Relaxed structures from a DFT study of interstitial Cr in Ge (Fd-3m)

They can include metastable forms and reference structures, such as a clean host or a free molecule. Learned potentials proposed many of the starting structures, and made any amorphous part.

A periodic cell (CrGe128, charge +2, atomic moments summing to 3.2 μB), relaxed in r2SCAN:
129
Lattice="11.353 -11.353 0 11.353 0 11.353 0 -11.353 11.353" pbc="T T T"
Ge 10.642 -9.223 2.135
Ge 7.806 -6.386 2.135
Ge 4.962 -3.542 2.128
Ge 2.134 -0.716 2.127
Ge 12.06 -13.479 3.543
Ge 9.224 -10.644 3.548
Ge 6.387 -7.805 3.548
Ge 3.551 -4.969 3.543
Ge 4.918 -0.758 4.921
Ge 10.644 -12.063 4.964
Ge 7.806 -9.224 4.965
Ge 13.475 -9.223 4.963
Ge 4.968 -6.385 4.964
Ge 10.646 -6.383 4.966
Ge 7.807 -3.553 4.962
Ge 2.129 -3.548 4.955
Ge 12.075 -16.307 6.393
Ge 9.224 -13.481 6.379
Ge 14.887 -13.496 6.394
Ge 6.385 -10.645 6.378
Ge 12.062 -10.644 6.38
Ge 3.55 -7.805 6.38
Ge 9.225 -7.804 6.379
Ge 6.387 -4.966 6.38
Ge 10.643 -14.894 7.8
Ge 7.805 -12.062 7.796
Ge 13.475 -12.064 7.802
Ge 4.968 -9.224 7.797
Ge 10.643 -9.224 7.796
Ge 16.287 -9.217 7.803
Ge 2.136 -6.385 7.801
Ge 7.805 -6.386 7.796
Ge 13.476 -6.388 7.802
Ge 4.967 -3.554 7.801
Ge 10.642 -3.552 7.802
Ge 7.812 -0.741 7.801
Ge 12.068 -19.146 9.225
Ge 9.237 -16.316 9.225
Ge 14.903 -16.321 9.223
Ge 6.389 -13.48 9.216
Ge 12.06 -13.482 9.223
Ge 17.726 -13.485 9.226
Ge 14.896 -10.656 9.227
Ge 3.55 -10.642 9.216
Ge 9.224 -10.643 9.213
Ge 6.387 -7.805 9.213
Ge 12.06 -7.807 9.216
Ge 9.222 -4.969 9.216
Ge 10.652 -17.731 10.645
Ge 7.806 -14.898 10.633
Ge 13.482 -14.901 10.634
Ge 4.969 -12.061 10.634
Ge 10.64 -12.06 10.635
Ge 16.311 -12.071 10.646
Ge 2.133 -9.224 10.633
Ge 7.805 -9.224 10.631
Ge 13.477 -9.224 10.634
Ge 4.97 -6.389 10.635
Ge 10.642 -6.388 10.634
Ge 7.804 -3.551 10.634
Ge 13.482 -3.548 10.645
Ge 19.157 -9.224 10.685
Ge 16.259 -6.325 10.715
Ge 10.703 -0.769 10.714
Ge 6.387 -10.642 12.049
Ge 9.223 -7.807 12.049
Ge 12.081 -21.978 12.076
Ge 14.9 -19.157 12.052
Ge 9.237 -19.145 12.065
Ge 6.404 -16.301 12.076
Ge 12.07 -16.314 12.062
Ge 17.737 -16.319 12.052
Ge 3.551 -13.479 12.052
Ge 9.225 -13.483 12.052
Ge 14.893 -13.489 12.062
Ge 20.559 -13.501 12.075
Ge 17.726 -10.657 12.066
Ge 12.062 -10.645 12.052
Ge 14.881 -7.823 12.076
Ge 12.058 -4.97 12.052
Ge 13.483 -17.742 13.473
Ge 10.642 -14.9 13.473
Ge 16.322 -14.902 13.473
Ge 7.804 -12.063 13.465
Ge 13.481 -12.06 13.473
Ge 19.158 -12.063 13.488
Ge 4.967 -9.226 13.466
Ge 10.644 -9.222 13.466
Ge 16.32 -9.225 13.488
Ge 7.807 -6.386 13.465
Ge 13.477 -6.379 13.481
Ge 10.65 -3.553 13.481
Ge 14.89 -21.983 14.884
Ge 12.062 -19.152 14.896
Ge 17.725 -19.144 14.876
Ge 9.231 -16.32 14.896
Ge 14.897 -16.317 14.886
Ge 20.563 -16.31 14.884
Ge 6.4 -13.491 14.885
Ge 12.066 -13.485 14.886
Ge 17.732 -13.482 14.896
Ge 9.239 -10.658 14.876
Ge 14.901 -10.65 14.896
Ge 12.073 -7.82 14.885
Ge 16.314 -17.734 16.305
Ge 13.482 -14.901 16.309
Ge 19.157 -14.895 16.315
Ge 10.65 -12.068 16.305
Ge 16.317 -12.066 16.319
Ge 7.806 -9.224 16.26
Ge 13.489 -9.226 16.317
Ge 10.692 -6.338 16.272
Ge 17.691 -22.043 17.659
Ge 14.893 -19.147 17.719
Ge 20.625 -19.111 17.66
Ge 12.066 -16.316 17.732
Ge 17.727 -16.313 17.719
Ge 9.236 -13.488 17.719
Ge 14.896 -13.485 17.732
Ge 12.069 -10.655 17.72
Cr 19.152 -20.578 19.237
Ge 19.152 -17.707 19.153
Ge 16.321 -14.896 19.155
Ge 13.487 -12.061 19.155
Ge 10.676 -9.229 19.153
Ge 20.659 -22.076 20.645
Ge 17.657 -19.075 20.646
Ge 14.889 -16.308 20.561
Ge 12.074 -13.493 20.561

A periodic cell (CrGe128, charge +1, atomic moments summing to 3.9 μB), relaxed in r2SCAN with forces of up to 0.19 eV/Å left:
129
Lattice="11.353 -11.353 0 11.353 0 11.353 0 -11.353 11.353" pbc="T T T"
Ge 10.642 -9.224 2.141
Ge 7.806 -6.387 2.141
Ge 4.964 -3.547 2.128
Ge 2.129 -0.712 2.128
Ge 12.06 -13.479 3.553
Ge 9.223 -10.642 3.561
Ge 6.388 -7.807 3.56
Ge 3.551 -4.97 3.553
Ge 4.913 -0.763 4.917
Ge 10.643 -12.062 4.968
Ge 7.805 -9.224 4.971
Ge 13.472 -9.225 4.967
Ge 4.968 -6.387 4.968
Ge 10.641 -6.386 4.966
Ge 7.806 -3.554 4.966
Ge 2.129 -3.547 4.96
Ge 12.078 -16.306 6.408
Ge 9.221 -13.475 6.391
Ge 14.886 -13.495 6.408
Ge 6.386 -10.644 6.389
Ge 12.054 -10.64 6.392
Ge 3.556 -7.809 6.391
Ge 9.224 -7.804 6.388
Ge 6.39 -4.972 6.39
Ge 10.642 -14.889 7.803
Ge 7.806 -12.056 7.803
Ge 13.468 -12.061 7.803
Ge 4.974 -9.225 7.803
Ge 10.638 -9.222 7.803
Ge 16.285 -9.224 7.803
Ge 2.143 -6.387 7.803
Ge 7.806 -6.389 7.802
Ge 13.472 -6.387 7.804
Ge 4.969 -3.559 7.803
Ge 10.643 -3.556 7.804
Ge 7.807 -0.741 7.803
Ge 12.074 -19.147 9.235
Ge 9.236 -16.31 9.235
Ge 14.902 -16.32 9.234
Ge 6.388 -13.475 9.224
Ge 12.06 -13.481 9.234
Ge 17.728 -13.491 9.236
Ge 14.889 -10.655 9.236
Ge 3.556 -10.642 9.224
Ge 9.225 -10.642 9.226
Ge 6.388 -7.804 9.226
Ge 12.055 -7.806 9.226
Ge 9.223 -4.972 9.225
Ge 10.647 -17.736 10.643
Ge 7.807 -14.89 10.637
Ge 13.482 -14.9 10.64
Ge 4.968 -12.063 10.639
Ge 10.641 -12.06 10.639
Ge 16.317 -12.065 10.643
Ge 2.141 -9.223 10.637
Ge 7.805 -9.224 10.634
Ge 13.47 -9.226 10.638
Ge 4.97 -6.389 10.639
Ge 10.643 -6.384 10.639
Ge 7.803 -3.558 10.638
Ge 13.482 -3.548 10.647
Ge 19.159 -9.223 10.683
Ge 16.263 -6.33 10.706
Ge 10.701 -0.767 10.705
Ge 12.078 -21.976 12.08
Ge 14.902 -19.153 12.065
Ge 9.236 -19.145 12.078
Ge 6.407 -16.304 12.08
Ge 12.065 -16.318 12.065
Ge 17.732 -16.321 12.065
Ge 3.55 -13.479 12.065
Ge 9.23 -13.481 12.065
Ge 14.898 -13.484 12.065
Ge 20.556 -13.498 12.081
Ge 17.728 -10.656 12.077
Ge 6.388 -10.642 12.056
Ge 12.061 -10.649 12.065
Ge 9.223 -7.806 12.055
Ge 14.885 -7.827 12.081
Ge 12.06 -4.97 12.065
Ge 13.481 -17.738 13.477
Ge 10.645 -14.901 13.477
Ge 16.318 -14.9 13.478
Ge 7.805 -12.06 13.468
Ge 13.482 -12.063 13.478
Ge 19.158 -12.061 13.494
Ge 4.97 -9.225 13.468
Ge 10.641 -9.223 13.468
Ge 16.323 -9.226 13.493
Ge 7.806 -6.388 13.467
Ge 13.482 -6.383 13.481
Ge 10.647 -3.548 13.481
Ge 14.891 -21.981 14.892
Ge 12.063 -19.151 14.906
Ge 17.729 -19.147 14.89
Ge 9.23 -16.317 14.905
Ge 14.899 -16.319 14.899
Ge 20.562 -16.31 14.891
Ge 6.402 -13.492 14.891
Ge 12.064 -13.484 14.899
Ge 17.733 -13.484 14.906
Ge 9.235 -10.654 14.89
Ge 14.901 -10.651 14.905
Ge 12.074 -7.822 14.89
Ge 16.316 -17.737 16.313
Ge 13.481 -14.901 16.314
Ge 19.159 -14.893 16.319
Ge 10.647 -12.065 16.313
Ge 16.322 -12.062 16.32
Ge 7.806 -9.223 16.281
Ge 13.492 -9.224 16.319
Ge 10.7 -6.331 16.267
Ge 17.679 -22.055 17.675
Ge 14.89 -19.148 17.731
Ge 20.639 -19.097 17.673
Ge 12.062 -16.32 17.736
Ge 17.727 -16.311 17.73
Ge 9.236 -13.489 17.731
Ge 14.9 -13.482 17.736
Ge 12.073 -10.653 17.73
Cr 19.162 -20.575 19.216
Ge 19.158 -17.705 19.155
Ge 16.321 -14.892 19.157
Ge 13.491 -12.06 19.156
Ge 10.679 -9.223 19.155
Ge 14.888 -16.308 20.566
Ge 12.077 -13.494 20.566
Ge 20.654 -22.069 20.653
Ge 17.664 -19.084 20.652

A periodic cell (CrGe128, charge +1, atomic moments summing to 4 μB), relaxed in r2SCAN with forces of up to 0.16 eV/Å left:
129
Lattice="11.353 -11.353 0 11.353 0 11.353 0 -11.353 11.353" pbc="T T T"
Ge 10.644 -9.223 2.134
Ge 7.808 -6.386 2.134
Ge 4.96 -3.546 2.133
Ge 2.132 -0.718 2.134
Ge 9.222 -10.642 3.547
Ge 6.388 -7.806 3.548
Ge 12.059 -13.477 3.554
Ge 3.552 -4.971 3.553
Ge 4.92 -0.756 4.92
Ge 10.64 -12.059 4.969
Ge 7.806 -9.225 4.971
Ge 13.476 -9.222 4.97
Ge 4.972 -6.39 4.97
Ge 10.643 -6.386 4.969
Ge 7.808 -3.554 4.969
Ge 2.13 -3.548 4.961
Ge 12.075 -16.306 6.395
Ge 9.225 -13.48 6.387
Ge 14.888 -13.493 6.395
Ge 6.386 -10.644 6.388
Ge 12.062 -10.644 6.386
Ge 3.548 -7.804 6.387
Ge 9.224 -7.804 6.388
Ge 6.385 -4.967 6.387
Ge 10.643 -14.899 7.808
Ge 7.807 -12.062 7.806
Ge 13.48 -12.061 7.808
Ge 4.968 -9.224 7.806
Ge 10.644 -9.225 7.806
Ge 16.287 -9.221 7.807
Ge 2.131 -6.388 7.808
Ge 7.805 -6.386 7.805
Ge 13.476 -6.386 7.805
Ge 10.642 -3.552 7.806
Ge 4.968 -3.55 7.808
Ge 7.809 -0.74 7.806
Ge 12.067 -19.149 9.235
Ge 9.233 -16.315 9.235
Ge 14.902 -16.321 9.224
Ge 6.387 -13.481 9.223
Ge 12.061 -13.48 9.224
Ge 17.73 -13.484 9.234
Ge 14.896 -10.651 9.235
Ge 3.549 -10.642 9.223
Ge 9.224 -10.641 9.225
Ge 6.387 -7.805 9.224
Ge 12.061 -7.804 9.223
Ge 9.222 -4.968 9.224
Ge 7.805 -14.898 10.644
Ge 13.482 -14.901 10.639
Ge 4.97 -12.061 10.64
Ge 10.643 -12.062 10.643
Ge 2.132 -9.226 10.645
Ge 7.806 -9.224 10.644
Ge 13.478 -9.223 10.644
Ge 4.968 -6.387 10.643
Ge 10.641 -6.388 10.641
Ge 7.806 -3.55 10.644
Ge 10.652 -17.731 10.652
Ge 16.312 -12.071 10.651
Ge 19.159 -9.225 10.679
Ge 16.262 -6.327 10.702
Ge 13.483 -3.548 10.654
Ge 10.704 -0.769 10.703
Ge 12.078 -21.987 12.081
Ge 14.901 -19.157 12.061
Ge 9.235 -19.146 12.068
Ge 6.395 -16.304 12.08
Ge 12.069 -16.312 12.067
Ge 17.737 -16.32 12.06
Ge 3.553 -13.477 12.06
Ge 9.225 -13.481 12.06
Ge 14.894 -13.488 12.067
Ge 20.568 -13.496 12.08
Ge 17.727 -10.654 12.068
Ge 6.386 -10.643 12.06
Ge 12.061 -10.644 12.061
Ge 9.224 -7.804 12.062
Ge 14.887 -7.814 12.079
Ge 12.059 -4.971 12.06
Ge 13.481 -17.742 13.48
Ge 10.642 -14.901 13.48
Ge 16.322 -14.902 13.48
Ge 7.805 -12.064 13.478
Ge 13.482 -12.06 13.48
Ge 19.156 -12.063 13.486
Ge 4.967 -9.225 13.478
Ge 10.645 -9.224 13.479
Ge 16.321 -9.226 13.487
Ge 7.805 -6.385 13.479
Ge 13.482 -6.379 13.485
Ge 10.653 -3.55 13.486
Ge 14.887 -21.985 14.891
Ge 12.061 -19.155 14.902
Ge 17.727 -19.146 14.891
Ge 9.227 -16.319 14.901
Ge 14.893 -16.314 14.892
Ge 20.566 -16.305 14.89
Ge 6.396 -13.494 14.891
Ge 12.069 -13.488 14.892
Ge 17.735 -13.481 14.9
Ge 9.235 -10.655 14.892
Ge 14.902 -10.647 14.901
Ge 12.077 -7.816 14.89
Ge 16.312 -17.731 16.31
Ge 13.482 -14.902 16.321
Ge 19.156 -14.895 16.323
Ge 10.652 -12.071 16.31
Ge 16.322 -12.063 16.323
Ge 7.807 -9.224 16.282
Ge 13.488 -9.228 16.323
Ge 10.694 -6.336 16.27
Ge 17.681 -22.052 17.675
Ge 14.894 -19.145 17.728
Ge 20.638 -19.097 17.672
Ge 12.06 -16.318 17.736
Ge 17.726 -16.314 17.727
Ge 9.235 -13.486 17.727
Ge 14.9 -13.482 17.736
Ge 12.068 -10.656 17.728
Cr 19.162 -20.571 19.204
Ge 19.157 -17.705 19.158
Ge 16.321 -14.897 19.158
Ge 13.488 -12.063 19.158
Ge 10.678 -9.227 19.158
Ge 20.654 -22.071 20.649
Ge 17.664 -19.082 20.649
Ge 14.885 -16.304 20.566
Ge 12.078 -13.497 20.566

A periodic cell (CrGe54, charge +2, net moment 4 μB), relaxed in HSE06:
55
Lattice="8.5147 -8.5147 0 8.5147 0 8.5147 0 -8.5147 8.5147" pbc="T T T"
Ge 7.798 -6.385 2.141
Ge 4.969 -3.553 2.141
Ge 2.086 -0.75 2.096
Ge 3.549 -4.968 3.55
Ge 9.223 -10.645 3.578
Ge 6.384 -7.805 3.55
Ge 7.796 -9.219 4.966
Ge 4.966 -6.387 4.954
Ge 10.613 -6.372 4.973
Ge 2.136 -3.555 4.966
Ge 7.798 -3.554 4.963
Ge 4.982 -0.736 4.97
Ge 9.223 -13.471 6.388
Ge 6.396 -10.65 6.387
Ge 12.051 -10.639 6.387
Ge 3.553 -7.801 6.371
Ge 9.225 -7.818 6.388
Ge 6.381 -4.972 6.37
Ge 7.811 -12.058 7.803
Ge 4.968 -9.22 7.778
Ge 10.636 -9.231 7.805
Ge 2.135 -6.386 7.779
Ge 7.798 -6.387 7.779
Ge 4.966 -3.553 7.778
Ge 13.48 -6.388 7.87
Ge 10.584 -3.487 7.885
Ge 7.865 -0.77 7.885
Ge 9.235 -16.279 9.228
Ge 6.403 -13.465 9.231
Ge 12.049 -13.468 9.196
Ge 14.86 -10.656 9.227
Ge 3.588 -10.631 9.229
Ge 9.224 -10.645 9.224
Ge 6.399 -7.82 9.196
Ge 12.043 -7.825 9.233
Ge 9.214 -5.008 9.227
Ge 10.643 -12.063 10.625
Ge 7.807 -9.224 10.624
Ge 4.968 -6.385 10.573
Ge 7.846 -3.509 10.607
Ge 13.479 -9.222 10.656
Ge 10.649 -6.389 10.656
Ge 12.025 -16.355 11.98
Ge 9.223 -13.466 12.044
Ge 14.938 -13.446 11.983
Ge 6.403 -10.642 12.043
Ge 12.045 -10.645 12.045
Ge 9.225 -7.822 12.045
Ge 13.468 -12.038 13.481
Ge 10.651 -9.218 13.477
Ge 7.834 -6.399 13.483
Cr 13.476 -14.907 13.585
Ge 9.225 -10.643 14.87
Ge 14.985 -16.4 14.977
Ge 11.981 -13.399 14.977

A periodic cell (CrGe54, charge +1, net moment 5 μB), relaxed in HSE06 with forces of up to 0.14 eV/Å left:
55
Lattice="8.5147 -8.5147 0 8.5147 0 8.5147 0 -8.5147 8.5147" pbc="T T T"
Ge 7.799 -6.381 2.131
Ge 4.972 -3.553 2.131
Ge 2.08 -0.758 2.078
Ge 9.225 -10.643 3.584
Ge 6.383 -7.804 3.55
Ge 3.55 -4.969 3.55
Ge 7.795 -9.217 4.966
Ge 4.966 -6.387 4.956
Ge 10.61 -6.386 4.957
Ge 2.137 -3.557 4.966
Ge 7.797 -3.553 4.956
Ge 4.966 -0.738 4.958
Ge 9.227 -13.474 6.398
Ge 6.393 -10.643 6.397
Ge 12.054 -10.645 6.397
Ge 3.55 -7.803 6.382
Ge 9.221 -7.814 6.397
Ge 6.383 -4.97 6.382
Ge 7.809 -12.06 7.801
Ge 4.97 -9.217 7.787
Ge 10.639 -9.228 7.801
Ge 2.137 -6.384 7.788
Ge 7.796 -6.39 7.788
Ge 13.482 -6.387 7.841
Ge 4.962 -3.556 7.788
Ge 10.595 -3.501 7.852
Ge 7.854 -0.759 7.853
Ge 9.227 -16.29 9.229
Ge 6.397 -13.47 9.232
Ge 12.054 -13.475 9.22
Ge 3.578 -10.641 9.228
Ge 9.224 -10.644 9.227
Ge 14.869 -10.647 9.228
Ge 6.392 -7.814 9.221
Ge 12.051 -7.818 9.233
Ge 9.221 -4.999 9.228
Ge 10.641 -12.062 10.63
Ge 7.806 -9.226 10.63
Ge 13.475 -9.22 10.646
Ge 4.966 -6.386 10.606
Ge 10.649 -6.392 10.646
Ge 7.855 -3.499 10.591
Ge 12.001 -16.378 11.998
Ge 14.962 -13.423 11.996
Ge 9.222 -13.47 12.056
Ge 6.396 -10.642 12.056
Ge 12.051 -10.646 12.056
Ge 9.226 -7.818 12.056
Cr 13.484 -14.902 13.537
Ge 13.482 -12.036 13.472
Ge 10.651 -9.22 13.471
Ge 7.837 -6.387 13.472
Ge 9.225 -10.644 14.876
Ge 14.973 -16.389 14.974
Ge 11.992 -13.414 14.973

A periodic cell (CrGe54, net moment 4 μB), relaxed in HSE06 with forces of up to 0.12 eV/Å left:
55
Lattice="8.5147 -8.5147 0 8.5147 0 8.5147 0 -8.5147 8.5147" pbc="T T T"
Ge 7.79 -6.378 2.124
Ge 4.973 -3.561 2.124
Ge 2.093 -0.744 2.105
Ge 6.379 -7.808 3.549
Ge 3.543 -4.974 3.548
Ge 9.215 -10.651 3.583
Ge 7.798 -9.213 4.971
Ge 4.962 -6.39 4.959
Ge 10.624 -6.363 4.96
Ge 2.137 -3.555 4.97
Ge 7.8 -3.55 4.951
Ge 4.988 -0.725 4.961
Ge 9.222 -13.485 6.391
Ge 6.383 -10.645 6.392
Ge 12.063 -10.638 6.39
Ge 3.54 -7.811 6.385
Ge 9.231 -7.804 6.391
Ge 6.385 -4.968 6.381
Ge 7.792 -12.075 7.793
Ge 4.967 -9.22 7.793
Ge 10.645 -9.224 7.797
Ge 2.131 -6.386 7.793
Ge 7.807 -6.385 7.788
Ge 13.475 -6.397 7.783
Ge 4.968 -3.547 7.788
Ge 10.588 -3.487 7.858
Ge 7.868 -0.77 7.86
Ge 9.228 -16.295 9.244
Ge 6.372 -13.495 9.213
Ge 12.058 -13.477 9.215
Ge 9.219 -10.651 9.207
Ge 3.572 -10.637 9.244
Ge 14.872 -10.647 9.245
Ge 6.392 -7.811 9.215
Ge 12.062 -7.806 9.218
Ge 9.223 -4.996 9.243
Ge 10.636 -12.063 10.619
Ge 7.806 -9.233 10.619
Ge 13.463 -9.217 10.636
Ge 4.97 -6.386 10.604
Ge 10.65 -6.407 10.635
Ge 7.827 -3.527 10.613
Ge 12.024 -16.355 12.019
Ge 14.934 -13.452 12.035
Ge 9.22 -13.471 12.05
Ge 6.393 -10.645 12.05
Ge 12.037 -10.642 12.052
Ge 9.228 -7.833 12.053
Ge 13.468 -12.004 13.444
Ge 7.862 -6.408 13.448
Ge 10.643 -9.227 13.463
Cr 13.505 -14.873 13.623
Ge 9.224 -10.648 14.886
Ge 15.024 -16.409 14.972
Ge 11.977 -13.357 14.966

A periodic cell (CrGe54, charge +4), relaxed in HSE06 with forces of up to 0.14 eV/Å left:
55
Lattice="8.5147 -8.5147 0 8.5147 0 8.5147 0 -8.5147 8.5147" pbc="T T T"
Ge 7.794 -6.392 2.141
Ge 4.96 -3.558 2.14
Ge 2.071 -0.764 2.111
Ge 6.384 -7.802 3.544
Ge 3.551 -4.969 3.544
Ge 9.219 -10.649 3.595
Ge 7.794 -9.209 4.969
Ge 4.968 -6.386 4.952
Ge 10.599 -6.376 4.983
Ge 2.143 -3.56 4.969
Ge 7.792 -3.559 4.973
Ge 4.977 -0.754 4.982
Ge 9.228 -13.457 6.406
Ge 6.412 -10.641 6.405
Ge 12.039 -10.641 6.405
Ge 3.559 -7.795 6.365
Ge 9.226 -7.828 6.406
Ge 6.376 -4.977 6.365
Ge 7.818 -12.051 7.82
Ge 4.96 -9.214 7.783
Ge 10.631 -9.236 7.822
Ge 2.142 -6.394 7.784
Ge 7.793 -6.379 7.783
Ge 4.974 -3.558 7.782
Ge 13.483 -6.386 7.855
Ge 10.566 -3.486 7.905
Ge 7.87 -0.784 7.906
Ge 9.239 -16.273 9.22
Ge 6.408 -13.46 9.219
Ge 12.038 -13.455 9.197
Ge 14.852 -10.664 9.228
Ge 3.595 -10.63 9.219
Ge 9.224 -10.644 9.235
Ge 6.411 -7.832 9.197
Ge 12.042 -7.825 9.219
Ge 9.203 -5.015 9.229
Ge 10.642 -12.059 10.636
Ge 7.81 -9.226 10.636
Ge 4.963 -6.391 10.556
Ge 7.843 -3.512 10.635
Ge 13.489 -9.212 10.653
Ge 10.657 -6.381 10.654
Ge 12.068 -16.32 11.992
Ge 9.222 -13.461 12.029
Ge 14.887 -13.494 12.019
Ge 6.408 -10.647 12.028
Ge 12.043 -10.636 12.029
Ge 9.231 -7.824 12.03
Cr 13.47 -14.909 13.517
Ge 13.467 -12.01 13.501
Ge 10.657 -9.213 13.486
Ge 7.859 -6.402 13.504
Ge 9.225 -10.643 14.84
Ge 14.959 -16.369 14.91
Ge 12.019 -13.417 14.91

A periodic cell (CrGe54, charge -2, net moment 2 μB), relaxed in HSE06 with forces of up to 0.11 eV/Å left:
55
Lattice="8.5147 -8.5147 0 8.5147 0 8.5147 0 -8.5147 8.5147" pbc="T T T"
Ge 7.804 -6.367 2.117
Ge 4.984 -3.547 2.122
Ge 2.107 -0.722 2.124
Ge 6.385 -7.804 3.545
Ge 3.549 -4.971 3.544
Ge 9.212 -10.654 3.577
Ge 7.813 -3.545 4.948
Ge 5.013 -0.754 4.928
Ge 7.797 -9.219 4.976
Ge 4.967 -6.388 4.961
Ge 10.611 -6.332 4.951
Ge 2.132 -3.559 4.967
Ge 9.203 -13.504 6.375
Ge 6.363 -10.655 6.391
Ge 12.075 -10.642 6.376
Ge 3.544 -7.808 6.402
Ge 9.227 -7.79 6.386
Ge 6.394 -4.963 6.39
Ge 13.528 -6.331 7.729
Ge 7.808 -12.058 7.78
Ge 4.972 -9.224 7.803
Ge 10.667 -9.204 7.778
Ge 2.123 -6.38 7.79
Ge 7.802 -6.396 7.795
Ge 4.958 -3.55 7.785
Ge 10.563 -3.489 7.872
Ge 7.858 -0.789 7.861
Ge 9.228 -16.308 9.24
Ge 6.384 -13.473 9.219
Ge 12.05 -13.475 9.223
Ge 9.233 -10.636 9.21
Ge 6.395 -7.818 9.235
Ge 12.104 -7.765 9.175
Ge 14.871 -10.667 9.252
Ge 3.557 -10.633 9.252
Ge 9.201 -4.996 9.259
Ge 10.649 -12.042 10.617
Ge 7.826 -9.222 10.624
Ge 13.467 -9.209 10.626
Ge 4.95 -6.408 10.571
Ge 10.663 -6.403 10.622
Ge 7.8 -3.551 10.642
Ge 12.036 -16.348 12.048
Ge 14.895 -13.488 12.029
Ge 9.223 -13.458 12.053
Ge 6.41 -10.654 12.053
Ge 12.05 -10.631 12.069
Ge 9.245 -7.817 12.063
Ge 13.435 -12.027 13.467
Ge 10.645 -9.222 13.476
Ge 7.834 -6.451 13.457
Cr 13.496 -14.9 13.611
Ge 9.221 -10.643 14.899
Ge 15.001 -16.473 14.971
Ge 11.928 -13.365 14.989

A periodic cell (CrGe54, charge -1, net moment 3 μB), relaxed in HSE06:
55
Lattice="8.5147 -8.5147 0 8.5147 0 8.5147 0 -8.5147 8.5147" pbc="T T T"
Ge 7.8 -6.369 2.126
Ge 4.983 -3.554 2.126
Ge 2.108 -0.733 2.092
Ge 9.226 -10.643 3.572
Ge 6.383 -7.801 3.554
Ge 3.551 -4.971 3.553
Ge 10.606 -6.344 4.924
Ge 5.003 -0.75 4.926
Ge 7.805 -9.214 4.97
Ge 4.971 -6.381 4.971
Ge 2.137 -3.551 4.972
Ge 7.811 -3.54 4.963
Ge 9.218 -13.492 6.388
Ge 6.377 -10.646 6.387
Ge 12.076 -10.637 6.386
Ge 3.542 -7.809 6.389
Ge 9.234 -7.791 6.382
Ge 6.393 -4.961 6.399
Ge 7.797 -12.069 7.791
Ge 4.97 -9.221 7.79
Ge 10.653 -9.215 7.78
Ge 2.13 -6.383 7.792
Ge 7.809 -6.389 7.792
Ge 13.479 -6.391 7.777
Ge 4.964 -3.546 7.794
Ge 10.595 -3.494 7.86
Ge 7.861 -0.763 7.865
Ge 9.228 -16.296 9.246
Ge 6.377 -13.492 9.217
Ge 12.048 -13.475 9.221
Ge 3.574 -10.639 9.243
Ge 9.225 -10.64 9.206
Ge 6.391 -7.816 9.219
Ge 12.065 -7.804 9.222
Ge 9.219 -4.995 9.246
Ge 14.873 -10.652 9.25
Ge 10.632 -12.057 10.621
Ge 7.807 -9.234 10.621
Ge 13.469 -9.217 10.643
Ge 4.972 -6.379 10.586
Ge 10.65 -6.4 10.642
Ge 7.83 -3.525 10.618
Ge 12.021 -16.359 12.015
Ge 14.929 -13.454 12.024
Ge 9.209 -13.454 12.069
Ge 6.412 -10.656 12.07
Ge 12.037 -10.644 12.062
Ge 9.224 -7.831 12.062
Ge 13.464 -12.027 13.454
Ge 10.641 -9.226 13.474
Ge 7.836 -6.411 13.46
Cr 13.462 -14.929 13.568
Ge 9.226 -10.645 14.908
Ge 14.999 -16.433 14.973
Ge 11.957 -13.381 14.965

A periodic cell (CrGe54, charge +4, net moment 4 μB), relaxed in HSE06 with forces of up to 0.18 eV/Å left:
55
Lattice="8.5147 -8.5147 0 8.5147 0 8.5147 0 -8.5147 8.5147" pbc="T T T"
Ge 7.784 -6.39 2.138
Ge 4.963 -3.545 2.147
Ge 2.063 -0.759 2.084
Ge 6.379 -7.806 3.537
Ge 3.555 -4.966 3.537
Ge 9.225 -10.643 3.576
Ge 7.786 -9.227 4.973
Ge 4.968 -6.386 4.97
Ge 10.572 -6.384 4.979
Ge 2.149 -3.547 4.973
Ge 7.79 -3.545 4.98
Ge 4.961 -0.715 4.975
Ge 9.249 -13.46 6.392
Ge 6.398 -10.655 6.391
Ge 12.049 -10.633 6.392
Ge 3.557 -7.805 6.364
Ge 9.198 -7.828 6.394
Ge 6.377 -4.967 6.366
Ge 7.817 -12.061 7.82
Ge 4.967 -9.22 7.8
Ge 10.63 -9.229 7.822
Ge 2.142 -6.393 7.8
Ge 7.791 -6.379 7.801
Ge 13.478 -6.386 7.844
Ge 4.965 -3.554 7.8
Ge 10.582 -3.48 7.885
Ge 7.863 -0.777 7.883
Ge 9.224 -16.281 9.211
Ge 6.399 -13.46 9.216
Ge 12.046 -13.467 9.202
Ge 14.866 -10.656 9.217
Ge 3.58 -10.631 9.218
Ge 9.223 -10.645 9.217
Ge 6.403 -7.822 9.201
Ge 12.049 -7.828 9.217
Ge 9.224 -5.007 9.214
Ge 10.629 -12.071 10.644
Ge 7.82 -9.218 10.643
Ge 4.968 -6.386 10.609
Ge 7.869 -3.498 10.599
Ge 13.485 -9.228 10.662
Ge 10.666 -6.383 10.652
Ge 11.985 -16.362 11.971
Ge 9.197 -13.467 12.032
Ge 14.978 -13.441 11.975
Ge 12.039 -10.657 12.031
Ge 6.411 -10.632 12.031
Ge 9.253 -7.822 12.03
Ge 13.483 -12.06 13.494
Ge 10.659 -9.229 13.494
Ge 7.877 -6.387 13.488
Cr 13.474 -14.912 13.559
Ge 9.224 -10.643 14.863
Ge 15.018 -16.388 14.952
Ge 11.949 -13.408 14.956
